First-principles data

Na₄Ca₄As₃P [No. 215] | r2SCAN | volume 27 Å³/atom
K₂Na₂SiO₄ [No. 12] | r2SCAN | volume 14 Å³/atom
magnesium metaphosphate (MgP₂O₆) [No. 162] | SevenNet-0 (machine-learned potential) | elastic constant C44 70.48 GPa | Poisson's ratio (Hill average) 0.022 | longitudinal speed of sound in a polycrystal 7.094 km/s | transverse speed of sound in a polycrystal 4.958 km/s | elastic Debye temperature 782.4 K
Ga₃AlSbAs₃ [No. 38] | SCAN | computed smallest direct gap 0.438 eV
zincblende magnesium selenide, -0.75% biaxial strain in the (110) plane | WC | computed smallest direct gap 2.487 eV; vs observed: unstrained MgSe (zinc blende, F-43m): band gap = 4.05 eV (300 K)
Y4NS3 [I4/mmm] | PET-MAD-S 1.6 (machine-learned potential) | formation energy -2.1 eV/atom
NaCa₂AgBr₆ (sodium calcium silver bromide) [No. 146] | r2SCAN+D3(BJ)-ATM (remark: doubtful) | hole mass (harmonic mean over directions) 3.466 m_e
Na2ThP2 [P-3m1] | PET-OMat-S+D3(BJ) (machine-learned potential) | elastic constant C44 30.90 GPa | Poisson's ratio (Hill average) 0.255 | longitudinal speed of sound in a polycrystal 4.515 km/s | transverse speed of sound in a polycrystal 2.590 km/s | elastic Debye temperature 298.2 K
Mg₂Hg₅S₇ (magnesium mercury sulfide) [No. 160], +3% shear strain between [0001] and [1-100] | PBEsol | lowest optical phonon at the zone centre (negative if imaginary) 15.28 cm⁻¹
anatase TiO2 [I41/amd], +1.6% uniaxial strain along [001], other dimensions held | WC | computed band gap 2.1 eV; vs observed: unstrained TiO2 (anatase, I41/amd): band gap = 3.2 eV
hexagonal tungsten monocarbide [No. 187], +4.5% shear strain between [0001] and [11-20] | MACE-MPA-0 (machine-learned potential) | energy relative to the unstrained cell 14.88 meV/atom | shear stress 10.23 GPa
intermetallic ZrPtNiGa [No. 187] | PBEsol | volume 16 Å³/atom